Calculated properties

Y2BiO2 (space group I4/mmm) by r²SCAN => magnetization M 0.00 μB per atom
pyrite-type magnesium ditelluride by r²SCAN0 => magnetization M 0.00 μB per atom
Cu2InBS4 (space group I-4) by B3LYP => magnetization M 0.00 μB per atom
Sr2Ti3O8 (space group Cmm2) by HSE06 => magnetization M 0.00 μB per atom
Hf5In (space group Cmmm) by r²SCAN => magnetization M 0.00 μB per atom
Ni6O7 (space group P-1) by r²SCAN (remark: the magnetic order is undecided) => magnetization M 0.00 μB per atom
barium digermanate (space group C2/c) by r²SCAN => magnetization M 0.00 μB per atom
LaMoO4 (space group C2/c) by r²SCANh => magnetization M 0.00 μB per atom
BiMoO4 (space group Pnna) by r²SCAN (remark: the magnetic order is undecided) => magnetization M 0.15 μB per atom
CaVO2 (space group R-3m) by r²SCAN => magnetization M 0.00 μB per atom
Nd(C4H10O4)Cl3·6H2O (space group P-1) by r²SCAN+D4 (remark: 4f moments left out) => magnetization M 0.00 μB per atom
HfO2 (space group Pca21) by PBE0 => magnetization M 0.00 μB per atom
CuPtF6 (space group P-1) by HSE06 (remark: the magnetic order is undecided) => magnetization M 0.12 μB per atom
Ba2Ti6O11N2 (space group Cm) by r²SCANh => magnetization M 0.00 μB per atom
LaTl2Bi2 (space group Cmcm) by r²SCAN+rVV10 => magnetization M 0.00 μB per atom
Sr4IrO6 (space group R-3c) by r²SCAN (remark: the magnetic order is undecided) => magnetization M 0.09 μB per atom
HfSe2S (space group P21/m) by r²SCAN+rVV10 => magnetization M 0.00 μB per atom
orthorhombic bismuth tungstate (space group Pca21) by r²SCAN => magnetization M 0.00 μB per atom
Ti6SnSb (space group Pm-3) by PBEsol => magnetization M 0.00 μB per atom
Ba4Mn3O10 (space group Cmce) by r²SCAN+U => magnetization M 0.00 μB per atom
Bi2Fe2Ga2O9 (space group Pbam) by r²SCAN+U => magnetization M 0.00 μB per atom
NaCu3As2 (space group C2/m) by r²SCAN+rVV10 => magnetization M 0.00 μB per atom
ZnAl2GeN4 (space group Pmn21) by r²SCAN => magnetization M 0.00 μB per atom
InSeCl (space group P21/c) by HSE06+D3 => magnetization M 0.00 μB per atom
Ag2InGaO4 (space group P-3m1) by r²SCAN => magnetization M 0.00 μB per atom
calcium metagermanate wollastonite by r²SCANh => magnetization M 0.00 μB per atom
La4Si2I3 (space group P-3m1) by r²SCAN+rVV10 => magnetization M 0.00 μB per atom
MgScO(BO3) (space group Pnma) by r²SCAN => magnetization M 0.00 μB per atom
AsTeSe (space group C2/m) by HSE06+D3 => magnetization M 0.00 μB per atom
Y3PdO (space group Pnma) by r²SCAN => magnetization M 0.00 μB per atom
Zn3In2S6 (space group R3) by r²SCAN+rVV10 => magnetization M 0.00 μB per atom
chromium potassium sulfate (space group C2/m) by r²SCAN+U => magnetization M 0.00 μB per atom; vs lab value: KCr(SO4)2 (P-3): saturation moment per atom 0.25 μB (powder, 1.8 K, magnetisation against field)